{"compound": "Zr3TiO8", "space_group": "Amm2", "method": "GGA-PBE", "mean atomic volume [Å^3/atom]": 11.3}
{"compound": "CsSnBrCl2", "space_group": "P4/mmm", "method": "GW (G0W0 from LDA)", "calculated smallest direct gap [eV]": 1.191, "measured": "CsSnBrCl2 (alloy, Pm-3m): band gap = 2.42 eV (diffuse reflectance)"}
{"compound": "Ge2SbAuTe5", "space_group": "#156", "system": "+2% biaxial strain in the (0001) plane, other dimensions held", "method": "rev-vdW-DF2", "density of states within about 0.2 eV of the Fermi energy [states/eV per atom]": 0.665, "elastic strain energy [meV atom⁻¹]": 8.080, "average of the two in-plane principal stresses (tension taken as positive) [GPa]": 2.215}
{"compound": "AlB2N3", "space_group": "Cm", "method": "GLLB-SC", "calculated band gap [eV]": 5.29}
{"compound": "K2PdCl4", "space_group": "#123", "system": "+3.6% biaxial strain in the (100) plane, other dimensions held", "method": "r²SCAN", "elastic strain energy [meV atom⁻¹]": 6.549, "average of the two in-plane principal stresses (tension taken as positive) [GPa]": 1.099}
{"compound": "SnMoS4", "space_group": "#10", "method": "vdW-DF", "formation energy per atom [eV atom⁻¹]": -0.55}
{"compound": "pyrite-type CuSe2", "method": "LDA", "density of states within about 0.4 eV of the Fermi energy [states/eV per atom]": 0.557}
{"compound": "Cd4Sn2SiGeO12", "space_group": "#148", "method": "GGA-PBE", "mass density [g/cm³]": 7.141, "mean nearest-neighbour distance [Å]": 1.971, "unit-cell edge length a [Å]": 5.431, "lattice parameter c [Å]": 26.76, "mean distance between the cadmium site and the 3 closest atoms [Å]": 2.208}
{"compound": "CsRbSnBr6", "space_group": "#216", "method": "PBE+D3(BJ)", "remark": "without LO-TO splitting", "highest Γ-point phonon frequency [cm⁻¹]": 203}
{"compound": "Cd2WMoO8", "space_group": "#3", "system": "+1.2% uniaxial strain along [001]", "method": "GGA-PBE", "remark": "doubtful: the k-points may have missed a band edge, or a crossing of bands", "electron band mass [m₀]": 1.56}
{"compound": "BiCuSeO", "space_group": "P4/nmm", "system": "at 2.5 GPa", "method": "LDA", "mean atomic volume [Å^3/atom]": 16.3}
{"compound": "Ta", "space_group": "Fm-3m", "method": "AM05", "mean atomic volume [Å^3/atom]": 18.1, "measured": "Ta (P-421m): volume = 18.44 Å³/atom (295 K, diffraction)"}
{"compound": "YInGa4Al2N8", "space_group": "#6", "system": "+1.2% uniaxial strain along [100]", "method": "GGA-PBE", "electron band mass [m₀]": 0.19}
{"compound": "HfSSe", "space_group": "#10", "system": "+0.75% biaxial strain in the (100) plane", "method": "GW (G0W0 from LDA)", "calculated band gap [eV]": 1.04}
{"compound": "MoFe", "space_group": "#67", "system": "+2% uniaxial strain along [100], other dimensions held", "method": "GGA-PBEsol", "mean nearest-neighbour distance [Å]": 2.505, "shortest Mo–X distance (X in the first shell) [Å]": 2.583, "distance from Mo to its farthest first-shell neighbor [Å]": 3.165}
{"compound": "rock-salt HfN", "space_group": "Fm-3m", "system": "-1.5% biaxial strain in the (001) plane", "method": "r²SCAN", "mass density [g/cm³]": 14.27, "mean nearest-neighbour distance [Å]": 2.222, "shortest Hf–X distance (X in the first shell) [Å]": 2.222, "distance from Hf to its farthest first-shell neighbor [Å]": 2.269, "strain perpendicular to the (001) plane [%]": 0.590, "measured": "unstrained HfN (cubic, Fm-3m): density = 13.84 g/cm³ (theoretical)"}
{"compound": "NaLiTaVO6", "space_group": "#146", "system": "+2.4% biaxial strain in the (11-20) plane", "method": "GGA-PBE", "hole effective mass (harmonic mean over directions) [m₀]": 3.394}
{"compound": "Sb2OTe2", "system": "sheet, +0.75% biaxial strain in its plane", "method": "GGA-PBE", "hole effective mass (harmonic mean over directions) [m₀]": 0.479, "elastic strain energy [meV atom⁻¹]": 0.593, "mean in-plane 2D stress (positive = tensile) [N/m]": 0.289}
{"compound": "WMoSi4", "space_group": "#67", "method": "GGA-PBE", "formation energy per atom [eV atom⁻¹]": -0.41}
{"compound": "w-BN", "system": "+2% uniaxial strain along [1-100]", "method": "GGA-PBEsol", "mean atomic volume [Å^3/atom]": 6.0, "measured": "unstrained BN (F-43m): volume = 5.91 Å³/atom (diffraction)"}
{"compound": "CaNi5", "space_group": "#191", "method": "GGA-PBE", "mean atomic volume [Å^3/atom]": 13.9}
{"compound": "In2Al4As4BiP", "space_group": "P3m1", "system": "at 1.5 GPa", "method": "r²SCAN+SOC", "calculated band gap [eV]": 0.00}
{"compound": "Si4Ge3C", "space_group": "P-43m", "method": "PET-OMAD-S (machine-learned potential)", "mean atomic volume [Å^3/atom]": 17.9}
{"compound": "Ti2Pb3C3Sn2", "space_group": "#160", "method": "GGA-PBEsol", "density of states within about 0.2 eV of the Fermi energy [states/eV per atom]": 0.609, "spin polarization around the Fermi energy [%]": 18.17, "maximum local spin moment [μB]": 1.864}